Computed values

At the r2SCAN+D3(BJ) level, an Al dopant on a Ga site (AlGa) (site 3 of 5) in trigonal In₃Ga₅TeSe₇ in P3m1 (1 in 15) shows a lattice constant a of 3.884 Å, a lattice constant c of 33.18 Å, a mean distance from the doped site to its 4 nearest neighbours of 2.508 Å and a change in volume per atom of 0.034 %.

At the DFT-r2SCAN level, Mg2PN3 in Cmc21 shows a lattice constant a of 9.711 Å, a lattice constant b of 5.645 Å and a lattice constant c of 4.692 Å. In the lab, it shows a = 9.759, b = 5.635, c = 4.743 Å (diffraction, on the paper's own axes).

According to DFT-r2SCAN, tetragonal GaAl₃As₂Sb₂ in P4̄m2 has a lattice constant a of 4.193 Å and a lattice constant c of 11.78 Å.

At the DFT-r2SCAN level, a Lu dopant on a Sr site (LuSr) in orthorhombic strontium tin oxide in Pnma (1 in 8) shows a lattice constant a of 5.777 Å, a lattice constant b of 8.088 Å, a lattice constant c of 5.702 Å, a mean distance from the doped site to its 8 nearest neighbours of 2.475 Å and a change in volume per atom of 0.493 %.

At the r2SCAN+D3(BJ) level, Sb substituting for Se (site 3 of 5) in TiSn4Se10 in P-3m1 (2.5% Sb) shows a lattice constant a of 3.798 Å, a lattice constant c of 30.99 Å, a mean distance from the doped site to its 3 nearest neighbours of 2.706 Å and a change in volume per atom of 0.968 %.

At the DFT-r2SCAN level, a Si dopant on an As site (SiAs) (next to 1 Al and 3 Ga) in triclinic Ga₂Al₂N₃As in P1 (1 in 4) shows a lattice constant a of 3.261 Å, a lattice constant b of 5.936 Å, a lattice constant c of 11.43 Å, a mean distance from the doped site to its 4 nearest neighbours of 2.257 Å and a change in volume per atom of -0.853 %.

According to DFT-r2SCAN, Ag7Sn in Fm-3m has a lattice constant a of 8.316 Å.

At the DFT-r2SCAN level, tetragonal AgZn₂GaO₄ in I4̄2m shows a lattice constant a of 4.840 Å and a lattice constant c of 8.589 Å.

According to r2SCAN+D3(BJ), a Bi dopant on a Si site (BiSi) in orthorhombic SiCl₂ (silicon(II) chloride) in Pnma (1 in 8) has a lattice constant a of 6.611 Å, a lattice constant b of 3.856 Å, a lattice constant c of 13.56 Å, a mean distance from the doped site to its 2 nearest neighbours of 2.614 Å and a change in volume per atom of 4.633 %.

At the DFT-r2SCAN level, As substituting for Sn (site 4 of 8) in AuCuSn2 in P3m1 (1 in 24) shows a lattice constant a of 4.242 Å, a lattice constant c of 21.13 Å, a mean distance from the doped site to its 6 nearest neighbours of 2.718 Å and a change in volume per atom of -0.518 %.

According to DFT-r2SCAN, rhombohedral HfTiC₂ in R3m has a lattice constant a of 3.182 Å and a lattice constant c of 62.05 Å.

At the DFT-r2SCAN level, a Ta dopant on a Co site (TaCo) in tetragonal Co₂B (dicobalt boride) in I4/mcm (1 in 16) shows a lattice constant a of 5.005 Å, a lattice constant c of 4.266 Å, a mean distance from the doped site to its 15 nearest neighbours of 2.530 Å and a change in volume per atom of 3.525 %.